Calculated properties

Al11S16 (P-4m2, #115) by DFT-r2SCAN -> Drude plasma frequency 2.23 eV, root-mean-square Fermi velocity 5.62 ×10⁵ m/s, ρλ 56.1 ×10⁻¹⁶ Ω m², lowest plasma frequency ω_p 2.03 eV, maximum plasma energy ħω_p 2.32 eV, product of resistivity and electron mean free path along the most favourable axis 51.8 ×10⁻¹⁶ Ω m²
Ni2RhIr2 (C2/m) by DFT-r2SCAN -> Drude plasma frequency 4.08 eV, root-mean-square Fermi velocity 2.79 ×10⁵ m/s, ρλ 9.20 ×10⁻¹⁶ Ω m², lowest plasma frequency ω_p 3.63 eV, maximum plasma energy ħω_p 4.42 eV, product of resistivity and electron mean free path along the most favourable axis 8.41 ×10⁻¹⁶ Ω m²
RhPdAuBi (F-43m, #216) by DFT-r2SCAN -> Drude plasma frequency 4.80 eV, root-mean-square Fermi velocity 4.49 ×10⁵ m/s, ρλ 10.4 ×10⁻¹⁶ Ω m²
Ca4CuZn3 (Pmm2, #25) by DFT-r2SCAN -> Drude plasma frequency 4.62 eV, root-mean-square Fermi velocity 5.62 ×10⁵ m/s, ρλ 13.9 ×10⁻¹⁶ Ω m², lowest plasma frequency ω_p 3.40 eV, maximum plasma energy ħω_p 5.63 eV, product of resistivity and electron mean free path along the most favourable axis 9.71 ×10⁻¹⁶ Ω m²
Fe6ZnInN2 (R-3m, #166) by DFT-r2SCAN -> Drude plasma frequency 2.20 eV, root-mean-square Fermi velocity 1.74 ×10⁵ m/s, ρλ 19.2 ×10⁻¹⁶ Ω m², lowest plasma frequency ω_p 1.83 eV, maximum plasma energy ħω_p 2.36 eV, product of resistivity and electron mean free path along the most favourable axis 17.6 ×10⁻¹⁶ Ω m²
Pd9Si2Sb (P4/mmm, #123) by DFT-r2SCAN -> Drude plasma frequency 3.05 eV, root-mean-square Fermi velocity 4.13 ×10⁵ m/s, ρλ 22.9 ×10⁻¹⁶ Ω m², lowest plasma frequency ω_p 2.73 eV, maximum plasma energy ħω_p 3.20 eV, product of resistivity and electron mean free path along the most favourable axis 20.5 ×10⁻¹⁶ Ω m²
Ti2Al (Pnma, #62) by DFT-r2SCAN -> Drude plasma frequency 1.78 eV, root-mean-square Fermi velocity 2.01 ×10⁵ m/s, ρλ 32.1 ×10⁻¹⁶ Ω m², lowest plasma frequency ω_p 1.41 eV, maximum plasma energy ħω_p 2.01 eV, product of resistivity and electron mean free path along the most favourable axis 27.2 ×10⁻¹⁶ Ω m²
Fe4CoIr5 (Pmmm, #47) by DFT-r2SCAN -> Drude plasma frequency 4.09 eV, root-mean-square Fermi velocity 4.25 ×10⁵ m/s, ρλ 13.7 ×10⁻¹⁶ Ω m², lowest plasma frequency ω_p 3.28 eV, maximum plasma energy ħω_p 4.60 eV, product of resistivity and electron mean free path along the most favourable axis 12.0 ×10⁻¹⁶ Ω m²
CaFeSi2 (P21/m, #11) by DFT-r2SCAN -> Drude plasma frequency 2.44 eV, root-mean-square Fermi velocity 3.14 ×10⁵ m/s, ρλ 27.6 ×10⁻¹⁶ Ω m², lowest plasma frequency ω_p 1.64 eV, maximum plasma energy ħω_p 3.35 eV, product of resistivity and electron mean free path along the most favourable axis 14.8 ×10⁻¹⁶ Ω m²
ZrFeCoSn (F-43m, #216) by DFT-r2SCAN -> Drude plasma frequency 3.40 eV, root-mean-square Fermi velocity 4.47 ×10⁵ m/s, ρλ 20.4 ×10⁻¹⁶ Ω m²
MgNi7P2 (I4/mmm) by DFT-r2SCAN -> Drude plasma frequency 3.86 eV, root-mean-square Fermi velocity 4.10 ×10⁵ m/s, ρλ 14.9 ×10⁻¹⁶ Ω m², lowest plasma frequency ω_p 3.81 eV, maximum plasma energy ħω_p 3.98 eV, product of resistivity and electron mean free path along the most favourable axis 14.9 ×10⁻¹⁶ Ω m²
La6Rh3Ag (P21/m, #11) by DFT-r2SCAN -> Drude plasma frequency 1.62 eV, root-mean-square Fermi velocity 2.39 ×10⁵ m/s, ρλ 49.0 ×10⁻¹⁶ Ω m², lowest plasma frequency ω_p 1.34 eV, maximum plasma energy ħω_p 1.91 eV, product of resistivity and electron mean free path along the most favourable axis 38.7 ×10⁻¹⁶ Ω m²
V5Mo6Mn (Immm, #71) by DFT-r2SCAN -> Drude plasma frequency 6.25 eV, root-mean-square Fermi velocity 6.18 ×10⁵ m/s, ρλ 8.36 ×10⁻¹⁶ Ω m², lowest plasma frequency ω_p 5.85 eV, maximum plasma energy ħω_p 6.62 eV, product of resistivity and electron mean free path along the most favourable axis 7.63 ×10⁻¹⁶ Ω m²
Ba6Sb2I3Cl (C2/m, #12) by r2SCAN+rVV10 -> Drude plasma frequency 2.59 eV, root-mean-square Fermi velocity 5.22 ×10⁵ m/s, ρλ 40.0 ×10⁻¹⁶ Ω m², lowest plasma frequency ω_p 2.40 eV, maximum plasma energy ħω_p 2.69 eV, product of resistivity and electron mean free path along the most favourable axis 37.5 ×10⁻¹⁶ Ω m²
Sr2CuZnGa2 (Ibam, #72) by DFT-r2SCAN -> Drude plasma frequency 3.72 eV, root-mean-square Fermi velocity 5.05 ×10⁵ m/s, ρλ 18.9 ×10⁻¹⁶ Ω m², lowest plasma frequency ω_p 1.51 eV, maximum plasma energy ħω_p 4.55 eV, product of resistivity and electron mean free path along the most favourable axis 12.8 ×10⁻¹⁶ Ω m²
PtInGa (P-62m, #189) by DFT-r2SCAN -> Drude plasma frequency 5.70 eV, root-mean-square Fermi velocity 7.63 ×10⁵ m/s, ρλ 12.8 ×10⁻¹⁶ Ω m², lowest plasma frequency ω_p 5.56 eV, maximum plasma energy ħω_p 5.76 eV, product of resistivity and electron mean free path along the most favourable axis 12.3 ×10⁻¹⁶ Ω m²
Pd8PtAl2 (C2/m) by DFT-r2SCAN -> Drude plasma frequency 3.89 eV, root-mean-square Fermi velocity 3.74 ×10⁵ m/s, ρλ 14.0 ×10⁻¹⁶ Ω m², lowest plasma frequency ω_p 3.29 eV, maximum plasma energy ħω_p 4.22 eV, product of resistivity and electron mean free path along the most favourable axis 11.5 ×10⁻¹⁶ Ω m²
TiV5Mo4 (P4/mmm) by DFT-r2SCAN -> Drude plasma frequency 5.42 eV, root-mean-square Fermi velocity 4.29 ×10⁵ m/s, ρλ 7.89 ×10⁻¹⁶ Ω m², lowest plasma frequency ω_p 3.75 eV, maximum plasma energy ħω_p 6.09 eV, product of resistivity and electron mean free path along the most favourable axis 6.24 ×10⁻¹⁶ Ω m²
Nb5Ru6Al (Immm, #71) by DFT-r2SCAN -> Drude plasma frequency 3.78 eV, root-mean-square Fermi velocity 3.27 ×10⁵ m/s, ρλ 12.7 ×10⁻¹⁶ Ω m², lowest plasma frequency ω_p 2.52 eV, maximum plasma energy ħω_p 4.53 eV, product of resistivity and electron mean free path along the most favourable axis 9.05 ×10⁻¹⁶ Ω m²
La2AgZn (Fm-3m, #225) by DFT-r2SCAN -> Drude plasma frequency 4.22 eV, root-mean-square Fermi velocity 4.03 ×10⁵ m/s, ρλ 13.4 ×10⁻¹⁶ Ω m²
Ti3CTe (Cmcm) by DFT-r2SCAN -> Drude plasma frequency 2.18 eV, root-mean-square Fermi velocity 2.22 ×10⁵ m/s, ρλ 24.5 ×10⁻¹⁶ Ω m², lowest plasma frequency ω_p 1.59 eV, maximum plasma energy ħω_p 2.48 eV, product of resistivity and electron mean free path along the most favourable axis 19.8 ×10⁻¹⁶ Ω m²
Mg6NiAg5 (Immm, #71) by DFT-r2SCAN -> Drude plasma frequency 6.97 eV, root-mean-square Fermi velocity 10.1 ×10⁵ m/s, ρλ 10.7 ×10⁻¹⁶ Ω m², lowest plasma frequency ω_p 6.74 eV, maximum plasma energy ħω_p 7.19 eV, product of resistivity and electron mean free path along the most favourable axis 10.2 ×10⁻¹⁶ Ω m²
Y4Ga2S (C2/m, #12) by DFT-r2SCAN -> Drude plasma frequency 1.92 eV, root-mean-square Fermi velocity 2.74 ×10⁵ m/s, ρλ 39.3 ×10⁻¹⁶ Ω m², lowest plasma frequency ω_p 1.16 eV, maximum plasma energy ħω_p 2.63 eV, product of resistivity and electron mean free path along the most favourable axis 21.9 ×10⁻¹⁶ Ω m²
V2IrPt8 (C2/m, #12) by DFT-r2SCAN -> Drude plasma frequency 3.29 eV, root-mean-square Fermi velocity 2.55 ×10⁵ m/s, ρλ 13.0 ×10⁻¹⁶ Ω m², lowest plasma frequency ω_p 2.83 eV, maximum plasma energy ħω_p 3.70 eV, product of resistivity and electron mean free path along the most favourable axis 10.8 ×10⁻¹⁶ Ω m²
Ti (P6/mmm) by DFT-r2SCAN -> Drude plasma frequency 2.74 eV, root-mean-square Fermi velocity 2.62 ×10⁵ m/s, ρλ 18.7 ×10⁻¹⁶ Ω m², lowest plasma frequency ω_p 2.73 eV, maximum plasma energy ħω_p 2.74 eV, product of resistivity and electron mean free path along the most favourable axis 17.9 ×10⁻¹⁶ Ω m²; vs lab value: Ti (P63/mmc): plasma energy 2.52 eV (Drude fit by eye to infrared optical constants)
Ca2PtGaO6 (P21/c, #14) by DFT-r2SCAN -> Drude plasma frequency 1.70 eV, root-mean-square Fermi velocity 1.75 ×10⁵ m/s, ρλ 31.7 ×10⁻¹⁶ Ω m², lowest plasma frequency ω_p 1.67 eV, maximum plasma energy ħω_p 1.75 eV, product of resistivity and electron mean free path along the most favourable axis 29.1 ×10⁻¹⁶ Ω m²
Hf3Mo2Zn (Cmmm, #65) by DFT-r2SCAN -> Drude plasma frequency 4.75 eV, root-mean-square Fermi velocity 4.35 ×10⁵ m/s, ρλ 10.0 ×10⁻¹⁶ Ω m², lowest plasma frequency ω_p 3.97 eV, maximum plasma energy ħω_p 5.88 eV, product of resistivity and electron mean free path along the most favourable axis 6.43 ×10⁻¹⁶ Ω m²
Cr3Si (Pm-3n, #223) by DFT-r2SCAN -> Drude plasma frequency 4.21 eV, root-mean-square Fermi velocity 3.66 ×10⁵ m/s, ρλ 10.2 ×10⁻¹⁶ Ω m²
Ce2PmSm3N6 (C2/m) by DFT-r2SCAN -> Drude plasma frequency 2.36 eV, root-mean-square Fermi velocity 3.45 ×10⁵ m/s, ρλ 35.4 ×10⁻¹⁶ Ω m², lowest plasma frequency ω_p 2.14 eV, maximum plasma energy ħω_p 2.47 eV, product of resistivity and electron mean free path along the most favourable axis 32.2 ×10⁻¹⁶ Ω m²
BaAu9Sb2 (R-3m, #166) by DFT-r2SCAN -> Drude plasma frequency 3.55 eV, root-mean-square Fermi velocity 5.77 ×10⁵ m/s, ρλ 24.6 ×10⁻¹⁶ Ω m², lowest plasma frequency ω_p 3.01 eV, maximum plasma energy ħω_p 3.80 eV, product of resistivity and electron mean free path along the most favourable axis 21.9 ×10⁻¹⁶ Ω m²
Au2InGa2 (P21/m, #11) by DFT-r2SCAN -> Drude plasma frequency 5.71 eV, root-mean-square Fermi velocity 9.54 ×10⁵ m/s, ρλ 15.4 ×10⁻¹⁶ Ω m², lowest plasma frequency ω_p 4.78 eV, maximum plasma energy ħω_p 6.61 eV, product of resistivity and electron mean free path along the most favourable axis 12.2 ×10⁻¹⁶ Ω m²
Ba3LaZn4 (P4/mmm, #123) by DFT-r2SCAN -> Drude plasma frequency 3.77 eV, root-mean-square Fermi velocity 5.31 ×10⁵ m/s, ρλ 19.0 ×10⁻¹⁶ Ω m², lowest plasma frequency ω_p 2.73 eV, maximum plasma energy ħω_p 4.20 eV, product of resistivity and electron mean free path along the most favourable axis 15.4 ×10⁻¹⁶ Ω m²